At the DFT-PBEsol level, a (1 1 0) slab of B2 ScAl (7.1-Å-thick slab) shows a mean nearest-neighbour distance of 2.897 angstrom, a height difference between the highest and lowest nuclei in the film of 4.875 angstrom and a shortest nearest-neighbor distance of 2.897 angstrom.

According to DFT-r2SCAN, the (110) surface of Heusler MnRh2Sn in Fm-3m (8.8 Å film) has an electronic DOS in a window of about ±0.2 eV centered on the Fermi energy of 0.475 states/eV per atom, a spin polarization near the Fermi level of 7.82 % and a largest atomic spin magnetic moment of 4.169 Bohr magnetons.

At the DFT-PBEsol level, an aluminum dopant on a tin site in SiSn in R-3m (x_Al = 25%) shows a lattice parameter along the a axis of 4.039 angstrom, a c of 21.43 angstrom, a mean distance between the dopant and its 4 nearest neighbours of 2.595 angstrom and a change in average atomic volume of -5.498 %.

At the PBE0@PBE level, a (0 0 1) slab of TlCl (thallium chloride) in Fm-3m (9.8-Å-thick slab) shows an electron affinity of 2.15 eV.

According to SevenNet-0+D3(BJ) (machine-learned potential), Sr2CaGa3Ge3H3 in R3 has a Voigt–Reuss–Hill shear modulus of 16.07 GPa, a Young's modulus (Voigt–Reuss–Hill average) of 43.33 GPa, a frequency of the highest optical mode at Γ in the computed cell of 798.4 1/cm, a ΔH_mix relative to CaGaGeH (P3m1) and SrGaGeH (P3m1) of 1.191 meV atom⁻¹, a Voigt-Reuss-Hill Poisson ratio ν_VRH of 0.348 and an isotropic aggregate V_P of 3.733 km s⁻¹.

At the DFT-r2SCAN level, a (11-20) slab of GeSi4C in P3m1 (5.4-Å-thick slab) shows an electronic DOS in a window of about ±0.2 eV centered on the Fermi energy of 0.197 states/eV per atom.

According to optB88-vdW, the (100) surface of ZrO2 in Pca21 (5.3 Å film) has an electron affinity of 3.64 eV. In experiments on ZrO2 (phase not stated), the electron affinity is 2.4 eV.

According to DFT-PBEsol, a neutral nickel-on-cobalt antisite in CoNiSi4 in P4/mmm (calculated in a cell of 24 atoms) has an electronic DOS in a window of about ±0.4 eV centered on the Fermi energy of 0.173 states/eV per atom.

According to DFT (LDA), a sheet of WReMoS6 (remark: doubtful) has an electronic DOS in a window of about ±0.4 eV centered on the Fermi energy of 0.463 states/eV per atom.

At the DFT-PBE level, the (100) surface of LiFeF4 in Cmmm (9.7 Å film) (remark: not the ground state) shows a largest atomic spin magnetic moment of 4.027 Bohr magnetons.

According to DFT-PBE, a (0 1 0) slab of La4S5O in Cm (4.3-Å-thick slab) has a surface energy of 0.53 J/m^2.

According to DFT-PBE, a (0 0 1) slab of W2MoSi6 in C222 (13.3-Å-thick slab) has a surface energy of 1.97 J/m^2.

According to DFT-PBE, Li4Mn3FeAs4O16 in Pm (remark: not the ground state) has an average distance from Mn to its 6 nearest neighbors of 2.218 angstrom and an average distance from Fe to its 6 nearest neighbors of 2.182 angstrom.

At the DFT-PBE level, Mn4SSe7 in R3 shows an electronic DOS in a window of about ±0.4 eV centered on the Fermi energy of 0.656 states/eV per atom, a spin polarization near the Fermi level of -77.16 % and a largest atomic spin magnetic moment of 1.205 Bohr magnetons.

At the DFT-r2SCAN level, a gallium dopant on a silicon site in GeSiO4 in Pc (1 out of 4) shows a computed largest spacing between adjacent energy levels near the Fermi level of 4.912 eV and a computed energy of the lowest unoccupied state relative to the highest occupied state of 0.000 eV.

According to DFT (LDA), a platinum dopant on an iridium site in PdCoIr2Si8 in Cmmm (1 out of 4) has a ΔE_sub of 0.01 eV.

According to PET-MAD-S 1.6 (machine-learned potential), a neutral titanium vacancy (site 2 of 3) in a sheet of ZrTi3Te4P2 (20-atom supercell, elemental reference states) has a formation enthalpy of 3.53 eV.

According to rev-vdW-DF2, C14 YOs2 has an electronic DOS in a window of about ±0.4 eV centered on the Fermi energy of 0.920 states/eV per atom.

According to DFT (LDA), the neutral boron interstitial in WMoSi4 in Pmmn (24-atom supercell, elemental reference states) (remark: doubtful: it includes the strain energy of another functional's geometry) has a formation enthalpy of 2.69 eV.

According to SevenNet-0 (machine-learned potential), Sc4AlN5 in I4/mmm (remark: without LO-TO splitting) has an ω_max(Γ) of 731 1/cm.

At the PET-MAD-S 1.6+D3(BJ) (machine-learned potential) level, CdCl2 (cadmium chloride) in R-3m shows a mean atomic volume of 24.7 Å³/atom. In experiments on it, the volume is 24.94 Å³/atom (diffraction).

According to DFT-PBEsol, KLaSi2O6 in Pmn2_1 (remark: doubtful) has a reciprocal of the direction-averaged inverse hole effective mass of 4.164 m_0.

At the PET-OMat-S+D3(BJ) (machine-learned potential) level, In2PSb in P3m1 shows a min. optical phonon freq. at Γ (imag. as negative) of 34.31 1/cm.

According to DFT (LDA), In substituting for Cd (site 1 of 3) in CdZnSSe in P3m1 (1 in 9) (remark: doubtful) has a c of 19.82 angstrom.